Task: estimate the DFT-HSE06 result for zircon-type hafnium(IV) silicate (+1% biaxial strain parallel to (001)).
Answer: computed E_g 7.07 eV
When unstrained HfSiO4 (amorphous) is measured, the band gap is 6.0 eV.

Task: estimate the DFT-r2SCAN result for CsLi2LaI6 (R3).
Answer: computed E_g 3.31 eV

Q: What does r²SCAN+D3(BJ)-ATM give for Rb3CuI2 (Immm)?
A: The computed E_g is 2.64 eV.

Q: What does HISS give for Sc2ZrMg (Pmm2)?
A: The computed E_g is 0.00 eV.

Q: What does HSE12s give for SrCaNCl (R-3m)?
A: The computed E_g is 3.21 eV.

Task: estimate the GW (G0W0 from r²SCAN) result for Li2SrSe2 (P-3m1).
Answer: computed E_g 4.63 eV

Q: What does DFT (LDA) give for MnGe2SeTe2 (P3m1) (remark: not the ground state)?
A: The computed E_g is 0.00 eV.

Q: What does DFT-PBEsol give for BeHg3TeS3 (R3m) (-1.6% uniaxial deformation along [1-100])?
A: The computed E_g is 0.34 eV.

Q: What does DFT-r2SCAN give for wurtzite gallium monoarsenide (-1.5% biaxial strain parallel to (11-20))?
A: The computed E_g is 0.94 eV.
In the lab, unstrained GaAs (zincblende, F-43m) shows a band gap of 1.42 eV (300 K, spectroscopic ellipsometry).

Task: estimate the LDA+SOC result for ordered In0.25Ga0.25Al0.5Sb0.75As0.25 (Cm).
Answer: computed E_g 0.15 eV

Q: What does DFT-r2SCAN give for Sc3AlN4 (I4/mmm) (+0.5% biaxial strain in the (001) plane)?
A: The computed E_g is 0.78 eV.

Task: estimate the DFT-PBEsol result for TaZr4TiN6 (P4mm).
Answer: computed E_g 0.00 eV

Q: What does DFT-HSE06 give for InHBr (Immm)?
A: The computed E_g is 2.00 eV.

Task: estimate the DFT-r2SCAN result for La2Ti4PdRh3 (Amm2).
Answer: computed E_g 0.00 eV

Q: What does DFT (LDA) give for Cs5H3F2 (C2/m) (-1.2% biaxial strain parallel to (001))?
A: The computed E_g is 2.48 eV.

Task: estimate the DFT-HSE06 result for ordered AlP0.75As0.25 (R3m).
Answer: computed E_g 2.02 eV